Simulation summary

DFT-PBE run on NiO (space group P63/mmc) finished: crystallographic density Dx = 6.677 g/cm3, average nearest-neighbor distance ⟨dNN⟩ = 2.104 Å, cell parameter a = 2.913 Å, unit-cell parameter c = 5.054 Å, ⟨d⟩ from the Ni site to its 6 NNs = 2.104 Å; vs experiment: NiO (bunsenite, Fm-3m): density 6.898 g/cm³ (mineral, specific gravity)
HSEsol run on rutile GeO2 (space group P42/mnm) finished: computed lowest direct band-gap energy E_dir = 2.995 eV; vs experiment: band gap 4.68 eV (rutile)
DFT-PBEsol run on CoMnSb2As2 (space group Pm), pressurized to 12 GPa finished: DOS near EF (about ±0.2 eV) = 0.586 states/eV per atom, spin polarisation of the electronic states near the Fermi level = -43.81 %, largest on-site spin moment = 0.737 Bohr magnetons
DFT (LDA) run on Ti2Zr2HfN5 (space group R-3m), under biaxial strain of -1.6% in the (0001) plane finished: computed E_gap = 0.0 eV
DFT-PBE run on Al2In2As2SbP (space group Pm), under biaxial strain of -1% in the (100) plane finished: atomic volume = 27 A^3/atom
HSE06@PBE run on AgNaO (space group I4/mmm) finished: computed E_gap = 2.4 eV
DFT-PBE run on rutile-type NiF2 finished: largest on-site spin moment = 1.576 Bohr magnetons; vs experiment: ordered moment 2 μB (tetragonal, for Ni, 23 K)
GFN1-xTB (tight binding) run on Ti3NbO8 (space group Immm), (001) in-plane biaxial strain of -1.5%, no out-of-plane cell relaxation (remark: doubtful: the average over energy may be far from the value at the Fermi level itself, and can even change the other way) finished: DOS near EF (about ±0.4 eV) = 0.389 states/eV per atom
DFT-PBE run on NiAg3 (space group Pm-3m) finished: average Fermi velocity = 4.547 10⁵ m/s, VRH shear modulus G = 29.59 GPa, modulus of elasticity (Hill average) = 81.36 GPa, C11 = 128.1 GPa, C12 = 98.13 GPa, C44 = 46.57 GPa
DFT-PBEsol run on monoclinic SnK2Br6, under biaxial strain of -1% in the (001) plane (remark: doubtful) finished: harmonic average of the effective mass of holes over crystal directions = 2.909 m_e
PBE+D3(BJ) run on cubic RbPbBr3 (space group Pm-3m) finished: atomic volume = 41 A^3/atom
PBEsol+D3(BJ) run on anti-CdCl2-type Cs2O (space group R-3m), +1.2% biaxial strain in the (0001) plane finished: computed lowest direct band-gap energy E_dir = 2.058 eV; vs experiment: unstrained Cs2O (R-3m): smallest direct gap 2.2 eV (powder, 4.2 K, optical absorption)